Task: estimate the PET-MAD-S 1.6 (machine-learned potential) result for SrRu2GeP [I4mm].
Answer: bulk modulus 70 GPa

Task: estimate the r2SCAN+rVV10 result for CoRhTe2Br2 [Pm].
Answer: bulk modulus 34 GPa

Task: estimate the rVV10 result for Ga5Al3Se7S [P3m1].
Answer: bulk modulus 32 GPa

Task: estimate the PET-OMat-S (machine-learned potential) result for MnFeSi [P-62m].
Answer: bulk modulus 125 GPa

Task: estimate the PBEsol result for Pd3Se2 [R32].
Answer: bulk modulus 108 GPa

When RuB2 (Pmmn) is measured, the bulk modulus is 281 GPa (X-ray diffraction under pressure).
Q: What does HSE06 give for orthorhombic RuB2?
A: The bulk modulus is 313 GPa.

Q: What does SevenNet-l3i5 (machine-learned potential) give for Cd6SnO8 [Fm-3m]?
A: The bulk modulus is 112 GPa.

Q: What does r2SCAN+D3(BJ) give for HfTiNbTe6 [Cm]?
A: The bulk modulus is 29 GPa.

Q: What does PBEsol give for Ba3Ag5 [Cmcm]?
A: The bulk modulus is 34 GPa.

Task: estimate the Stillinger-Weber (force field) result for CdHg2SeTe2 [Cmc2_1].
Answer: bulk modulus 46 GPa

Task: estimate the PET-OMat-S (machine-learned potential) result for ScZrSe [P4/nmm].
Answer: bulk modulus 76 GPa

Q: What does PET-MAD-S 1.6 (machine-learned potential) give for Cs2ZnSnTe4 [I-42m]?
A: The bulk modulus is 18 GPa.

Task: estimate the PBEsol result for BaSrGeO4 [P21/m].
Answer: bulk modulus 57 GPa

Q: What does MACE-MPA-0 (machine-learned potential) give for Bi8S9O3 [P1]?
A: The bulk modulus is 18 GPa.

Q: What does rVV10 give for NbNi2Te2Se [P21/m]?
A: The bulk modulus is 40 GPa.

Task: estimate the MACE-MPA-0 (machine-learned potential) result for MnCr3Ga2 [Amm2].
Answer: bulk modulus 128 GPa

Task: estimate the PET-OMAD-S (machine-learned potential) result for CuSnSb2 [I-42d].
Answer: bulk modulus 52 GPa

Q: What does PET-OMat-S (machine-learned potential) give for Rh2Ni3 [Immm]?
A: The bulk modulus is 197 GPa.

Task: estimate the PBEsol result for CaPd2PAs [I4mm].
Answer: bulk modulus 112 GPa

Task: estimate the PET-OMat-S (machine-learned potential) result for Ag2Cu3Al5 [Cm].
Answer: bulk modulus 96 GPa

Task: estimate the PET-MAD-S 1.6 (machine-learned potential) result for Hg2Zn8S2Te5Se3 [C2].
Answer: bulk modulus 53 GPa

Q: What does PET-MAD-S 1.6 (machine-learned potential) give for Al3Ga3NP3As2 [Pm]?
A: The bulk modulus is 84 GPa.

Task: estimate the PBEsol result for BaSrGa4Te8 [C222].
Answer: bulk modulus 25 GPa

Task: estimate the MACE-MPA-0 (machine-learned potential) result for V2Mo5 [C2/m].
Answer: bulk modulus 293 GPa